hybrid DFT (HSE06) gives monoclinic GeSi<sub>7</sub> (Cm) (at 1.5 GPa) a calculated E<sub>gap</sub> of 1.1 eV.

DFT (LDA) predicts that hexagonal NbReS<sub>2</sub>Se<sub>2</sub> (P-6m2) ([1-100] axis strained uniaxially by -2%) has a N(E) within ~0.2 eV of E<sub>F</sub> of 0.725 states/eV per atom.

MACE-MPA-0 (machine-learned potential) gives tetragonal Sr<sub>2</sub>TiSnO<sub>6</sub> (P4/mmm) a cell volume per atom of 13 Å³ per atom.

DFT-PBEsol predicts that an isolated sheet of chromium(III) bromide (CrBr<sub>3</sub>) has a largest on-site spin moment of 2.767 Bohr magnetons.

GFN1-xTB (tight binding) predicts that a sheet of WMoS4 has a reciprocal of the direction-averaged inverse hole effective mass of 1.188 m₀.

SevenNet-l3i5 (machine-learned potential) predicts that rhombohedral trizinc tellurate (Zn<sub>3</sub>TeO<sub>6</sub>) (R3) (-2.4% biaxial strain parallel to (0001)) has a cell volume per atom of 11 Å³ per atom. Measurements on unstrained Zn3TeO6 (C2/c) find a volume of 11.32 Å³/atom (293 K, diffraction).

SevenNet-0 (machine-learned potential) predicts that rhombohedral Pb<sub>2</sub>NI (R-3m) has a Hill-averaged shear modulus G<sub>H</sub> of 10.18 GPa, a VRH-averaged elastic modulus E of 28.53 GPa, an elastic tensor component C<sub>11</sub> of 58.56 GPa, an elastic tensor component C<sub>12</sub> of 42.16 GPa, an elastic tensor component C<sub>13</sub> of 38.76 GPa and an elastic tensor component C<sub>33</sub> of 78.43 GPa.

DFT-PBE gives cubic LiRuZn<sub>2</sub> (Fm-3m) a B<sub>0</sub> of 108 GPa.